Computed values

vdW-DF-cx run on C40 niobium disilicide finished: lattice constant a = 4.788 Å, lattice constant c = 6.594 Å [experiment: a = 4.795 Å (hexagonal)]
r2SCANh run on ErCl₃ (erbium trichloride) (space group No. 12) finished: lattice constant a = 6.823 Å, lattice constant b = 11.785 Å, lattice constant c = 6.581 Å, cell angle β = 109.66 degrees
r2SCAN+D4 run on B19 TiPt (space group Pmma) finished: lattice constant a = 4.584 Å, lattice constant b = 2.768 Å, lattice constant c = 4.841 Å [experiment: a = 4.59 Å (powder, X-ray diffraction, on the paper's own axes)]
RPBE run on ZnIn₂Te₄ (zinc indium telluride) (space group No. 82) finished: lattice constant a = 6.378 Å, lattice constant c = 12.869 Å [experiment: a = 6.122, c = 12.24 Å (defect chalcopyrite, 298 K)]
HSE06+D3 run on rock salt ytterbium(II) sulfide (space group No. 225) finished: lattice constant a = 5.593 Å [experiment: a = 5.691 Å]
PBE+U run on spinel zinc chromite finished: lattice constant a = 8.427 Å [experiment: a = 8.33 Å (295 K, powder X-ray diffraction)]
r2SCAN+D4 run on Mn₂Ta (space group No. 194) finished: lattice constant a = 4.955 Å, lattice constant c = 7.969 Å [experiment: a = 4.858, c = 7.956 Å (MgZn2 type (C14))]
MS2 run on ZnSO₄·7H₂O (space group No. 19) finished: lattice constant a = 6.758 Å, lattice constant b = 11.850 Å, lattice constant c = 12.097 Å
BEEF-vdW run on barite-type barium chromate(VI) finished: lattice constant a = 9.176 Å, lattice constant b = 5.777 Å, lattice constant c = 7.485 Å [experiment: a = 9.117, b = 5.526, c = 7.335 Å (powder X-ray diffraction at ambient conditions, on the paper's own axes)]
PBEsol run on K3GdF6 (space group P21/c) finished: lattice constant a = 6.323 Å, lattice constant b = 6.579 Å, lattice constant c = 10.918 Å, cell angle β = 124.18 degrees [experiment: a = 6.376, b = 6.592 Å (single crystal, single-crystal X-ray diffraction, on the paper's own axes)]
r2SCAN+D3 run on α-zinc molybdenum oxide (remark: D3 may have made this false) finished: lattice constant a = 6.927 Å, lattice constant b = 8.315 Å, lattice constant c = 9.623 Å, cell angle α = 96.50 degrees, cell angle β = 107.08 degrees, cell angle γ = 101.57 degrees
HSEsol run on orthorhombic diruthenium trisilicide finished: lattice constant a = 10.951 Å, lattice constant b = 8.864 Å, lattice constant c = 5.480 Å [experiment: a = 10.991, b = 8.905, c = 5.495 Å (diffraction, on the paper's own axes)]
vdW-DF2 run on rock salt cadmium monoxide finished: lattice constant a = 4.867 Å [experiment: a = 4.68 Å (cubic)]
BEEF-vdW run on B2 CdTm finished: lattice constant a = 3.713 Å [experiment: a = 3.645 Å (diffraction)]
optB88-vdW run on cotunnite-type strontium dihydride finished: lattice constant a = 6.315 Å, lattice constant b = 3.824 Å, lattice constant c = 7.285 Å [experiment: a = 6.361, b = 3.857, c = 7.303 Å (293 K, diffraction, on the paper's own axes)]
r2SCAN+D3 run on FeB-type lanthanum monosilicide finished: lattice constant a = 8.422 Å, lattice constant b = 4.001 Å, lattice constant c = 6.045 Å [experiment: a = 8.392, b = 3.999, c = 6.062 Å (X-ray diffraction, on the paper's own axes)]
r2SCAN run on niobium tin carbide MAX phase finished: lattice constant a = 3.265 Å, lattice constant c = 13.789 Å [experiment: a = 3.2, c = 13.8 Å]
BLYP run on B20 AlPt (space group No. 198) finished: lattice constant a = 4.986 Å [experiment: a = 4.866 Å (FeSi type)]
vdW-DF2 run on Ag₂RbSbS₄ (space group No. 154) finished: lattice constant a = 6.891 Å, lattice constant c = 17.356 Å [experiment: a = 6.63, c = 16.7 Å (diffraction)]
MS2 run on α-CsCl (space group Pm-3m) finished: lattice constant a = 4.141 Å [experiment: a = 4.123 Å]
MS2 run on scheelite-type strontium molybdate(VI) (space group No. 88) finished: lattice constant a = 5.407 Å, lattice constant c = 11.982 Å [experiment: a = 5.394, c = 12.019 Å (scheelite, laboratory powder x-ray diffraction)]
vdW-DF-cx run on rhombohedral antimony(III) iodide (space group No. 148) finished: lattice constant a = 7.380 Å, lattice constant c = 20.507 Å [experiment: a = 7.48 Å (BiI3 type)]
PBE+D3 run on CsCl-type AlSc finished: lattice constant a = 3.331 Å [experiment: a = 3.45 Å (CsCl type, 298 K)]
PBE+D3 run on zinc blende aluminum monophosphide finished: lattice constant a = 5.453 Å [experiment: a = 5.463 Å]